[PBE+D3(BJ)] Ga2SbBi (P4mm, No. 99): volume = 24.8 Å³ per atom
[PBE+D3(BJ)] Cd4HgS2Te3 (Cm) (remark: doubtful: it includes the strain energy of another functional's geometry): formation energy = -0.39 eV per atom
[GGA-PBEsol] ZnGeN2 (zinc germanium dinitride) (R3m, No. 160), under an applied pressure of 5 GPa (remark: doubtful): shortest distance from N to its first shell of neighbours = 1.769 Å
[B3LYP] Zn4SSeTe2 (P3m1): calculated smallest direct gap = 1.583 eV
[GGA-PBEsol] B2 TiPt (Pm-3m, No. 221), under an applied pressure of 9 GPa: density of states within about 0.2 eV of the Fermi level = 1.344 states/eV per atom, mean Fermi velocity = 4.134 10⁵ m/s
[PET-OMat-S (machine-learned potential)] ZrNbIr2 (Amm2, No. 38): volume = 17.5 Å³ per atom
[PBEsol+D3] GeC (germanium carbide) (P3m1, No. 156), under biaxial strain of -4.5% in the (0001) plane: calculated band gap = 1.53 eV
[MACE-MPA-0 (machine-learned potential)] TiVO4 (Pmn2_1, No. 31), under biaxial strain of +1.5% in the (001) plane: volume = 10.7 Å³ per atom
[GFN1-xTB (tight binding)] ZrGeSi4N8 (Pm, No. 6), under biaxial strain of -1.2% in the (001) plane: energy relative to the unstrained cell = 2.871 meV/atom, mean in-plane stress, positive in tension = -3.256 GPa
[RPBE] half-Heusler yttrium platinum bismuth: volume = 26.1 Å³ per atom
[GGA-PBEsol] TiCo6Ge3Si3 (P3m1, No. 156), under biaxial strain of -3% in the (0001) plane: volume = 11.4 Å³ per atom
[MACE-MPA-0 (machine-learned potential)] WCrN (P4/nmm): volume = 10.9 Å³ per atom
[revTPSS] Li4Ag2ZnGe (R3m, No. 160): density of states within about 0.2 eV of the Fermi level = 0.256 states/eV per atom
[MACE-MPA-0 (machine-learned potential)] NaGdSSe (R3m), +3% biaxial strain in the (0001) plane: energy relative to the unstrained cell = 12.66 meV/atom, mean in-plane stress, positive in tension = 2.612 GPa
[r²SCAN] InB2Sb3 (P3m1, No. 156), under an applied pressure of 1.5 GPa: volume = 22.9 Å³ per atom
[SevenNet-0 (machine-learned potential)] RhPtAl2 (P4/mmm, No. 123) (remark: doubtful: it relaxed to a cell whose proportions differ from the given one's by over 8%): lowest optical phonon at the zone centre (negative if imaginary) = 81.27 cm⁻¹
[r²SCAN] CaAg (Cmcm, No. 63): formation energy = -0.31 eV per atom [measured: formation enthalpy = -0.2902 eV/atom (alpha-TlI type, solution calorimetry)]
[GGA-PBE] covellite copper(II) sulphide (P6_3/mmc, No. 194): density of states within about 0.4 eV of the Fermi level = 0.303 states/eV per atom
[r²SCAN] Mg2SiO4 (dimagnesium silicate) (Pbam, No. 55): density = 3.811 g/cm³, mean distance to the nearest neighbour = 1.862 Å, lattice constant a = 4.982 Å, lattice constant b = 8.772 Å, lattice constant c = 2.805 Å, shortest distance from Mg to another atom = 2.039 Å [measured: Mg2SiO4 (olivine, Pnma): density = 3.22 g/cm³]
[r²SCAN] TiGe (P6_3/mmc, No. 194): density of states within about 0.2 eV of the Fermi level = 0.346 states/eV per atom, mean Fermi velocity = 4.094 10⁵ m/s
[GGA-PBEsol] Sn2ZrTiO6 (Pmm2, No. 25): density = 5.801 g/cm³, mean distance to the nearest neighbour = 1.998 Å, lattice constant a = 3.945 Å, lattice constant b = 7.822 Å, lattice constant c = 4.384 Å, mean distance from the Sn site to its 8 nearest neighbours = 2.625 Å
[GGA-PBE] Ti4Ni3P8 (P-4m2), -2.4% biaxial strain in the (001) plane: density of states within about 0.4 eV of the Fermi level = 0.458 states/eV per atom, energy relative to the unstrained cell = 13.70 meV/atom, mean in-plane stress, positive in tension = -6.333 GPa
[GGA-PBE] defect chalcopyrite zinc selenogallate, under biaxial strain of +1% in the (001) plane: lattice constant a = 5.686 Å, lattice constant c = 10.97 Å, density = 4.878 g/cm³, mean distance to the nearest neighbour = 2.464 Å, shortest distance from Zn to its first shell of neighbours = 2.506 Å, longest distance from Zn to its first shell of neighbours = 2.506 Å [measured: unstrained ZnGa2Se4 (I-4): density = 5.1 g/cm³; unstrained ZnGa2Se4 (defect chalcopyrite, I-4): a = 5.496, c = 10.99 Å (298 K, structure assignment uncertain)]
[GGA-PBE] ordered Ta1.5Nb0.5O5 (Pm, No. 6), under biaxial strain of -2.4% in the (010) plane: volume = 13.5 Å³ per atom